DFT (r2SCAN) run on SrPb5Te6 (C2/m) (remark: without LO-TO splitting) finished: highest Γ-point phonon frequency = 123 cm⁻¹
BLYP run on K2MgI4 (I4/mmm) (remark: without LO-TO splitting) finished: highest Γ-point phonon frequency = 175 cm⁻¹
DFT (PBEsol) run on GaB2As3 (I-4m2) (remark: without LO-TO splitting) finished: highest Γ-point phonon frequency = 648 cm⁻¹
DFT (r2SCAN) run on Sc2RuPt (P4/mmm), (100) plane strained biaxially by +3%, remaining dimensions unchanged (remark: without LO-TO splitting) finished: highest Γ-point phonon frequency = 303 cm⁻¹
PET-OMAD-S (machine-learned potential) run on In2SbSe (P4/mmm) (remark: without LO-TO splitting) finished: highest Γ-point phonon frequency = 159 cm⁻¹
PET-MAD-S 1.6 (machine-learned potential) run on Ca3Cu2Zn2P4 (P-3m1) (remark: without LO-TO splitting) finished: highest Γ-point phonon frequency = 308 cm⁻¹
DFT (r2SCAN) run on CdTe (R3m) (remark: without LO-TO splitting) finished: highest Γ-point phonon frequency = 155 cm⁻¹; vs observed: CdTe (F-43m): highest zone-centre phonon 141 cm⁻¹ (Raman scattering)
DFT (PBEsol) run on ZrTi2Ni3Si3 (P3m1), (0001) biaxial strain, ε = +3% (remark: without LO-TO splitting) finished: highest Γ-point phonon frequency = 358 cm⁻¹
rev-vdW-DF2 run on TlAlPAs (R3m) (remark: without LO-TO splitting) finished: highest Γ-point phonon frequency = 417 cm⁻¹
DFT (PBEsol) run on Na2CaSnSTe3 (Cm), +3% biaxial strain in the (100) plane (remark: without LO-TO splitting) finished: highest Γ-point phonon frequency = 306 cm⁻¹
WC run on MgZrIrCo (F-43m) (remark: without LO-TO splitting) finished: highest Γ-point phonon frequency = 313 cm⁻¹
DFT (r2SCAN) run on Ca2RhNiZn (Imm2), pressurized to 3 GPa (remark: without LO-TO splitting) finished: highest Γ-point phonon frequency = 230 cm⁻¹
DFT (r2SCAN) run on Rb2PbF2Cl2 (I4/mmm) (remark: without LO-TO splitting) finished: highest Γ-point phonon frequency = 199 cm⁻¹
DFT (r2SCAN) run on In2Ga5Sb7 (R3m) (remark: without LO-TO splitting) finished: highest Γ-point phonon frequency = 219 cm⁻¹
DFT (PBEsol) run on Ba3Bi2 (P-3m1) (remark: without LO-TO splitting) finished: highest Γ-point phonon frequency = 96 cm⁻¹
PET-MAD-S 1.6 (machine-learned potential) run on HfNb2N (P4/nmm), (001) biaxial strain, ε = +3% (remark: without LO-TO splitting) finished: highest Γ-point phonon frequency = 577 cm⁻¹
DFT (r2SCAN) run on SrVZnF6 (P312) (remark: without LO-TO splitting) finished: highest Γ-point phonon frequency = 443 cm⁻¹
DFT (PBEsol) run on KCd2AlS4 (I-42m) (remark: without LO-TO splitting) finished: highest Γ-point phonon frequency = 450 cm⁻¹
MACE-MPA-0 (machine-learned potential) run on Ti4AuAsC2 (P-6m2) (remark: without LO-TO splitting) finished: highest Γ-point phonon frequency = 493 cm⁻¹
BLYP+D3 run on Cl (Cmce), pressurized to 4 GPa (remark: without LO-TO splitting) finished: highest Γ-point phonon frequency = 430 cm⁻¹; vs observed: Cl (Cmce) at ambient pressure: highest zone-centre phonon 540 cm⁻¹ (15 K, Raman spectroscopy)
hybrid DFT (HSE06) run on PdPtSb (F-43m) (remark: without LO-TO splitting) finished: highest Γ-point phonon frequency = 186 cm⁻¹
DFT (r2SCAN) run on ordered Si0.1Ge0.9 (I-4m2) (remark: without LO-TO splitting) finished: highest Γ-point phonon frequency = 398 cm⁻¹
SevenNet-0 (machine-learned potential) run on CdHg2Zn2Te5 (R3m) (remark: without LO-TO splitting) finished: highest Γ-point phonon frequency = 156 cm⁻¹
rVV10 run on Hf2ZrMoSe8 (C2/m) (remark: not the ground state; without LO-TO splitting) finished: highest Γ-point phonon frequency = 228 cm⁻¹
DFT (PBEsol) run on AgSc4Zr (P4/mmm) (remark: without LO-TO splitting) finished: highest Γ-point phonon frequency = 189 cm⁻¹
DFT (PBEsol) run on TaNi5 (Cmmm), at the lattice parameters of VNi5 (remark: without LO-TO splitting) finished: highest Γ-point phonon frequency = 320 cm⁻¹
optB88-vdW run on ZrTaN2 (P-3m1) (remark: without LO-TO splitting) finished: highest Γ-point phonon frequency = 482 cm⁻¹
DFT (PBEsol) run on CaO2 (Immm), -2.25% biaxial strain in the (100) plane (remark: without LO-TO splitting) finished: highest Γ-point phonon frequency = 901 cm⁻¹
r2SCAN+D3(BJ) run on PtAgC4N4 (Cmcm) (remark: without LO-TO splitting) finished: highest Γ-point phonon frequency = 2275 cm⁻¹
DFT (r2SCAN) run on CdZn5O6 (P31m) (remark: without LO-TO splitting) finished: highest Γ-point phonon frequency = 564 cm⁻¹
rVV10 run on PtSeTe (C2/m), +2.25% shear strain between [010] and [001] (remark: without LO-TO splitting) finished: highest Γ-point phonon frequency = 193 cm⁻¹
DFT (PBEsol) run on Nb2CrMn (Fm-3m), uniaxial [001] strain of -1% (remark: without LO-TO splitting) finished: highest Γ-point phonon frequency = 272 cm⁻¹